Calculated properties

r2SCAN predicts that YTaO4 (space group Cmmm) (remark: doubtful) has a conduction-band effective mass of 0.90 m0.
When Si3N4 (c (cubic), Fd-3m) is measured, the band gap is 4.8 eV. PBE0@PBE predicts that beta-Si3N4 (space group P63/m) (started as P63) has a calculated minimum direct energy gap of 6.745 eV.
PBEsol predicts that Al₂Y₂GeSi (space group Amm2) (4 GPa) has a DOS within ~0.2 eV of EF of 0.273 states/eV per atom.
In the lab, unstrained BN (F-43m) shows an electronic permittivity of 4.46. PBE predicts that w-BN (+1.5% (0001) biaxial strain) has a softest optical mode frequency at q = 0 (negative if unstable) of 469.8 cm⁻¹ and an average ε∞ of 4.645.